Calculated properties

[HSE06 on r²SCAN geometries] germanium (Fd3̄m, no. 227), ordered alloy with O substituting for 1 of 16 Ge atoms, neutral Imm2-Ge₁₅O under uniaxial tensile stress along [111] (remark: the cell distorts with no load, and only one orientation of that was followed; on a coarse k-mesh that may miss the band edges): band gap at the r2SCAN peak stress (highest occupied to lowest unoccupied level, zero if the solute adds carriers) = 0.00 eV
[DFT (r2SCAN)] cubic strontium fluoride (Fm3̄m, no. 225), brittle cleavage parallel to the (110) crystallographic plane, fluorite structure, cleaved between atomic layers 2.05 Å apart, both surfaces terminated by Sr and F (remark: on a k-mesh that may miss the band edges): computed Eg (rigid opening δ = 0.15 Å) = 7.49 eV, computed Eg (rigid opening δ = 0.3 Å) = 7.34 eV, computed Eg (rigid opening δ = 0.45 Å) = 7.20 eV, computed Eg (rigid opening δ = 0.52 Å) = 7.13 eV, computed Eg (rigid opening δ = 0.6 Å) = 7.05 eV, computed Eg (rigid opening δ = 0.8 Å) = 6.84 eV
[HSE06 on r²SCAN geometries] hexagonal chromium disilicide (P6₂22, no. 180), C40, [11̄00](112̄1) shear, all other σij = 0 (remark: on a coarse k-mesh that may miss the band edges): band gap at the r2SCAN maximum stress = 0.88 eV
[HSE06 on r²SCAN geometries] trigonal silicon nitride (P31c, no. 159), α-Si₃N₄ prototype, [112̄0] shear on (0001), all other stresses held at zero (remark: the indices depend on the axes' setting, which may be turned 180° about c from the usual one; on a coarse k-mesh that may miss the band edges): band gap at the r2SCAN maximum stress = 2.60 eV
[PBEsol + non-self-consistent spin-orbit coupling on rescaled r²SCAN geometries] Mo3Si (Pm-3n), free-standing 0.43 nm diameter [110] nanowire, 7 atoms per repeat, as Mo5Si2 (remark: functionals differ widely on its moments): computed energy gap = 0.54 eV; vs measured: undoped Mo3Si (Pm-3n): band gap = 0 eV (a metal, no gap)
[DFT (r2SCAN)] cubic scandium nitride (Fm3̄m, no. 225), brittle cleavage parallel to the (110) crystallographic plane, cleaved between atomic layers 1.59 Å apart, each surface terminated by both Sc and N (remark: on a k-mesh that may miss the band edges): computed Eg (rigid opening δ = 1.4 Å) = 0.15 eV, computed Eg (rigid opening δ = 1.9 Å) = 0.09 eV, computed Eg (rigid opening δ = 2.6 Å) = 0.06 eV, computed Eg (rigid opening δ = 3.6 Å) = 0.04 eV
[DFT (r2SCAN)] orthorhombic disilicon dinitride oxide (Cmc2₁, no. 36), brittle cleavage parallel to the (110) crystallographic plane, sinoite structure (c < b < a), 1.47 Å interplanar spacing at the cut, N/N terminations (remark: on a k-mesh that may miss the band edges): computed Eg (rigid opening δ = 1.4 Å) = 2.13 eV, computed Eg (rigid opening δ = 1.9 Å) = 1.54 eV, computed Eg (rigid opening δ = 2.6 Å) = 1.22 eV, computed Eg (rigid opening δ = 3.6 Å) = 1.14 eV
[DFT (r2SCAN)] tetragonal zirconia (P4₂/nmc, no. 137), brittle cleavage parallel to the (100) crystallographic plane, tetragonal phase, cleaved across a 1.80 Å interplanar gap, both faces terminated by mixed Zr and O layers (remark: on a k-mesh that may miss the band edges): computed Eg (rigid opening δ = 1.05 Å) = 3.48 eV, computed Eg (rigid opening δ = 1.4 Å) = 3.30 eV, computed Eg (rigid opening δ = 1.9 Å) = 2.80 eV, computed Eg (rigid opening δ = 2.6 Å) = 2.32 eV, computed Eg (rigid opening δ = 3.6 Å) = 2.13 eV
[r²SCAN+rVV10] orthorhombic phosphorus (Cmce, no. 64), brittle cleavage parallel to the (001) crystallographic plane, orthorhombic black-P structure with a < c < b, separation of the cut planes 0.76 Å (remark: on a k-mesh that may miss the band edges): computed Eg (rigid opening δ = 1.05 Å) = 0.00 eV, computed Eg (rigid opening δ = 1.4 Å) = 0.00 eV, computed Eg (rigid opening δ = 1.9 Å) = 0.00 eV, computed Eg (rigid opening δ = 2.6 Å) = 0.00 eV, computed Eg (rigid opening δ = 3.6 Å) = 0.00 eV
[DFT (r2SCAN)] Si (Fd-3m), cleavage through a sheet of Ge on Si sites in the (111) plane, 7.8 Ge per nm² or 1 per primitive cell of the plane, neutral cell, cut between atomic planes 2.36 Å apart (remark: on a k-mesh that may miss the band edges): computed Eg (rigid opening δ = 2.2 Å) = 0.26 eV
[DFT (r2SCAN)] cubic boron arsenide (F4̄3m, no. 216), under [110] uniaxial compressive stress (remark: on a k-mesh that may miss the band edges): computed band-gap energy at 0% strain in compression = 1.37 eV, computed band-gap energy at 0.8% strain in compression = 1.28 eV, computed band-gap energy at 2% strain in compression = 1.15 eV, computed band-gap energy at 4% strain in compression = 0.89 eV, computed band-gap energy at 6% strain in compression = 0.60 eV, computed band-gap energy at 8% strain in compression = 0.27 eV
[DFT (r2SCAN)] cubic lead selenide (Fm3̄m, no. 225), brittle cleavage parallel to the (111) crystallographic plane, complementary Se- and Pb-terminated surfaces, initial interplanar distance 1.78 Å at the cleavage plane (remark: on a k-mesh that may miss the band edges): computed Eg (rigid opening δ = 0.15 Å) = 0.82 eV, computed Eg (rigid opening δ = 0.3 Å) = 0.85 eV, computed Eg (rigid opening δ = 0.45 Å) = 0.85 eV, computed Eg (rigid opening δ = 0.6 Å) = 0.77 eV, computed Eg (rigid opening δ = 0.8 Å) = 0.63 eV, computed Eg (rigid opening δ = 0.96 Å) = 0.49 eV
[HSE06 on r²SCAN geometries] gallium arsenide (F4̄3m, no. 216), ordered alloy with B substituting for 1 of 8 Ga atoms, cell formula Ga₇BAs₈, SG F4̄3m, charge 0, tensile axis [111], other σij = 0 (remark: the structure may change to another form before the highest stress; on a coarse k-mesh that may miss the band edges): band gap at the r2SCAN peak stress (highest occupied to lowest unoccupied level, zero if the solute adds carriers) = 0.00 eV
[DFT (r2SCAN)] monoclinic gallium oxide (C2/m, no. 12), β-Ga2O3 structure, b < c < a, β = 104°, uniaxial compression along [001], all other stress components relaxed (remark: on a k-mesh that may miss the band edges): computed band-gap energy at 0% strain in compression = 2.96 eV, computed band-gap energy at 0.8% strain in compression = 2.97 eV, computed band-gap energy at 2% strain in compression = 2.95 eV, computed band-gap energy at 4% strain in compression = 2.91 eV, computed band-gap energy at 6% strain in compression = 2.82 eV, computed band-gap energy at 8% strain in compression = 2.70 eV
[DFT (r2SCAN)] cubic magnesium oxide (Fm3̄m, no. 225), brittle cleavage parallel to the (111) crystallographic plane, complementary O- and Mg-terminated surfaces, initial interplanar distance 1.21 Å at the cleavage plane (remark: on a k-mesh that may miss the band edges): computed Eg (rigid opening δ = 0.15 Å) = 5.11 eV, computed Eg (rigid opening δ = 0.3 Å) = 4.13 eV, computed Eg (rigid opening δ = 0.45 Å) = 3.09 eV, computed Eg (rigid opening δ = 0.6 Å) = 2.10 eV, computed Eg (rigid opening δ = 0.8 Å) = 0.94 eV, computed Eg (rigid opening δ = 1.05 Å) = 0.00 eV
[DFT (r2SCAN)] GaN (P63mc), cleavage through a sheet of interstitial H in the (10-10) plane, wurtzite structure, 12.09 H per nm² or 2 per primitive cell of the plane, neutral cell, cut between atomic planes 1.84 Å apart, with Ga and N outermost on both sides (remark: the guests' form in the crystal is probably only metastable; on a k-mesh that may miss the band edges): computed Eg (rigid opening δ = 2.2 Å) = 0.00 eV
[DFT (r2SCAN)] SiO2 (P42/mnm), rutile-type structure, in tension along [100], other stresses relaxed (remark: on a k-mesh that may miss the band edges): computed Eg at 0% strain in tension = 6.51 eV, computed Eg at 1% strain in tension = 6.46 eV, computed Eg at 2.5% strain in tension = 6.40 eV, computed Eg at 5% strain in tension = 6.32 eV, computed Eg at 7.5% strain in tension = 6.26 eV, computed Eg at 10% strain in tension = 6.18 eV
[r²SCAN+rVV10] BN (P63/mmc), layered hexagonal structure, in shear on (0001) along [2-1-10], other stresses relaxed (remark: on a k-mesh that may miss the band edges): computed Eg at 12.2% strain in shear = 4.59 eV, computed Eg at 14% strain in shear = 4.56 eV